vdW-DF3-opt2 gives CuPd [P3m1] a calculated Eg of 0.0 eV. In the lab, CuPd (Pm-3m) shows a band gap of 0 eV (metallic, no gap).
AM05 predicts that Na4Be4AsP3 [I4mm] has a calculated Eg of 1.4 eV.
LDA (VWN) gives Sc4NS3 [Cmmm] (in the Sc4BS3 lattice) a calculated Eg of 0.0 eV.
HSEsol gives Ta2WMo [P4mm] a calculated Eg of 0.0 eV.
DD-PBE0 gives KNaZn2P2 [P-3m1] a calculated Eg of 1.7 eV.
r2SCAN predicts that Ga7P3As3Sb [R3m] (+2.4% strain applied along the [0001] axis) has a calculated Eg of 0.0 eV.
r²SCAN+D3(BJ) gives CdZn2O3 [P31m] a calculated Eg of 0.6 eV.
HSE06 gives CdHg3Zn4Te8 [P3m1] a calculated Eg of 0.8 eV.